DFT results

PBEsol gives rhombohedral Cd₃PbS₄ (#160) a hole mass (harmonic mean over directions) of 0.901 m_e.
vdW-DF2 gives orthorhombic AuLa (#63) a volume of 30.2 Å³/atom.
PBE predicts that tetragonal SiO₂ (#141) has a calculated smallest direct gap of 6.420 eV. When SiO2 (P42/mnm) is measured, the optical gap is 8.75 eV (single crystal, 290 K, optical absorption threshold).
GFN1-xTB (tight binding) predicts that monoclinic ordered Ge₀.₂₅Si₀.₇₅ (#12) (at 3 gigapascals) has a lowest optical phonon at the zone centre (negative if imaginary) of 71.56 cm⁻¹.
PBE+D3(BJ) gives tetragonal SrSe₂ (#139) a density of 4.776 g/cm³, a mean distance to the nearest neighbour of 2.689 Å, a lattice constant a of 4.134 Å, a lattice constant c of 9.989 Å and a mean distance from the Sr site to its 8 nearest neighbours of 3.170 Å.
MACE-MPA-0 (machine-learned potential) gives hexagonal Ni₅Ce (#191) (pressure: 12 GPa, input structure: P6/mmm) a volume of 12.9 Å³/atom. In the lab, Ni5Ce (P6/mmm) at ambient pressure shows a volume of 13.72 Å³/atom (diffraction).
HSEsol gives trigonal ordered PtS₁.₅Se₀.₅ (#156) a calculated smallest direct gap of 1.146 eV.
PBE predicts that cubic As (#221) has a volume of 20.5 Å³/atom. In the lab, As (R-3m) shows a volume of 21.30 Å³/atom (4 K, diffraction).
PET-OMAD-S (machine-learned potential) predicts that tetragonal Fe₂Si₅ (#123) (-3% equibiaxial strain in (001)) has a volume of 12.2 Å³/atom.
PBEsol predicts that Pb2BiTaO6 (P4/mmm) has a volume of 15.0 Å³/atom.
AM05+SOC predicts that monoclinic ordered NiSi₀.₂₅Ge₀.₇₅ (#6) (sheared by +3.6% between the [001] and [010] axes) has a calculated band gap of 0.00 eV.
PBE gives trigonal ordered Ga₀.₅Al₀.₅P (#156) (+2.4% equibiaxial strain in (112̄0)) a lattice constant a of 3.942 Å, a lattice constant c of 6.543 Å, a density of 3.047 g/cm³, a mean distance to the nearest neighbour of 2.397 Å, a shortest distance from Al to its first shell of neighbours of 2.394 Å and a longest distance from Al to its first shell of neighbours of 2.437 Å.
WC gives orthorhombic ordered In₀.₇₅Ga₀.₂₅Te₀.₅Se₀.₅ (#22) (ε_[001] = +1%, uniaxial) a volume of 28.6 Å³/atom.
PBE predicts that ZrTaC2 (Pmm2) (+1% biaxial strain in the (010) plane) has a volume of 12.8 Å³/atom.
r²SCAN+rVV10 gives L12 YPt3 (Pm-3m) a density of states within about 0.2 eV of the Fermi level of 0.659 states/eV per atom and a mean Fermi velocity of 4.325 10⁵ m/s.
SevenNet-l3i5 (machine-learned potential) gives trigonal GaScYN₃ (#156) a shear modulus (Hill average) of 74.60 GPa, a Young's modulus (Hill average) of 197.5 GPa, an elastic constant C11 of 305.5 GPa, an elastic constant C12 of 145.4 GPa, an elastic constant C13 of 108.9 GPa and an elastic constant C33 of 342.1 GPa.
PET-OMat-S (machine-learned potential) predicts that monoclinic TaLaO₄ (#13) (ε_[001] = +0.5%, uniaxial) has an energy relative to the unstrained cell of 0.175 meV/atom and a uniaxial stress, positive in tension of 0.831 GPa.
MACE-MPA-0 (machine-learned potential) gives cubic AlRu₂W (#225) a shear modulus (Hill average) of 84.44 GPa, a Young's modulus (Hill average) of 231.6 GPa, an elastic constant C11 of 355.4 GPa, an elastic constant C12 of 272.5 GPa, an elastic constant C44 of 135.4 GPa and a Poisson's ratio (Hill average) of 0.371.
GFN1-xTB (tight binding) gives zinc blende AlP (+1.5% equibiaxial strain in (001)) (remark: without LO-TO splitting) a top optical phonon of 360 cm-1. In the lab, unstrained AlP (zincblende, F-43m) shows a zone-centre TO phonon of 439.4 cm⁻¹ (single crystal).
PBEsol gives trigonal HfKCsF₆ (#156) a density of 4.800 g/cm³, a mean distance to the nearest neighbour of 2.194 Å, a lattice constant a of 6.180 Å, a lattice constant c of 4.858 Å and a mean distance from the K site to its 12 nearest neighbours of 3.128 Å.
GFN1-xTB (tight binding) gives monoclinic ordered Ga₀.₅Al₀.₅As (#8) a volume of 22.8 Å³/atom.
WC gives rhombohedral ordered Sn₀.₅Ge₀.₅Se₀.₅Te₀.₅ (#160) a mean electron mass of 0.29 m_e.
r²SCAN+rVV10 predicts that an isolated sheet of SnBaO₂ (remark: doubtful) has an electron affinity of 3.16 eV.
PBEsol gives trigonal ordered Ga₀.₅Al₀.₅N (#156) (+2% uniaxial deformation along [112̄0], cell otherwise fixed) an energy relative to the unstrained cell of 4.684 meV/atom and a uniaxial stress, positive in tension of 6.952 GPa.